Computed values

Formula; Symmetry; System; Functional; Volume [Å3/atom]; experiment
LaCrGe3; P63/mmc; -; CHGNet 0.3.0 (machine-learned potential); 19.2; volume = 19.20 Å³/atom (295 K, diffraction)
trigonal ordered Ge₁.₅Si₁.₅N₄; P31c, No. 159; +1% (0001) biaxial strain; MACE-MPA-0 (machine-learned potential); 11.8; -
monoclinic KLaSiS₄; P2₁/m, No. 11; under uniaxial strain of -1% in the [100] direction; PBEsol; 25.0; -
MnFe2Pt3Ni6; Pmm2; -; MACE-MPA-0 (machine-learned potential); 12.6; -
hexagonal actinium nitride; P6₃mc, No. 186; -; r2SCAN+SOC; 24.8; -
rhombohedral La₂Au₄CdGe; R3̄m, No. 166; +1.6% (101̄0) biaxial strain; PBEsol; 22.4; -
tetragonal Ni₂TlSe₂; I4/mmm, No. 139; -; WC; 19.1; volume = 20.04 Å³/atom (diffraction)
Ge3C; P-4m2; -; PBEsol; 16.9; -
trigonal ordered Zn₀.₅Hg₀.₅Se₀.₅Te₀.₅; P3m1, No. 156; -; SevenNet-0 (machine-learned potential); 30.2; -
Bi4AsO4Br; C2/m; -; SevenNet-0 (machine-learned potential); 19.6; -
fluorite-type nickel disilicide; -; -; r2SCAN; 13.0; volume = 13.17 Å³/atom (diffraction)
tetragonal NbMnN; I4₁md, No. 109; +2% (001) biaxial strain; PET-OMat-S (machine-learned potential); 12.7; -
Al4PAs2Sb; R3m; +1% uniaxial strain along [0001]; GFN1-xTB (tight binding); 22.5; -
tetragonal RuNiAl₂; P4/mmm, No. 123; under uniaxial strain of +0.8% in the [001] direction; PBE; 12.9; -
La2FeCoSi2; P-4m2; -; PBE; 20.0; -
marcasite FeS2; Pnnm; +2% biaxial strain in the (001) plane; PET-OMAD-S (machine-learned potential); 13.4; unstrained FeS2 (Pnnm): volume = 13.61 Å³/atom (diffraction)
trigonal Pb₃S₂Se; P3̄m1, No. 164; -; r2SCAN; 27.6; -
rock-salt VN; Fm-3m; -; PBEsol; 8.5; volume = 8.79 Å³/atom (diffraction)
monoclinic PbSi₅Ge₅C; Cm, No. 8; -; revPBE; 22.0; -
trigonal iridium diselenide; P3̄m1, No. 164; -; rev-vdW-DF2; 20.2; IrSe2 (Pnma): volume = 19.35 Å³/atom (diffraction)
6H-silicon carbide; P6₃mc, No. 186; initial space group P63mc; Tersoff (force field); 10.1; volume = 10.36 Å³/atom (6-layer polytype, diffraction)
rhombohedral Zr₃Ge₃N₈; R3, No. 146; +1% (0001) biaxial strain; PBEsol; 12.7; -
tetragonal PbTiO3; P4mm; +1.6% uniaxial strain along [001]; PBE; 14.2; unstrained PbTiO3 (P4mm): volume = 12.68 Å³/atom (298 K, diffraction)
trigonal PbSi₅C₅Sn; P3m1, No. 156; +0.8% (0001) biaxial strain; rev-vdW-DF2; 13.9; -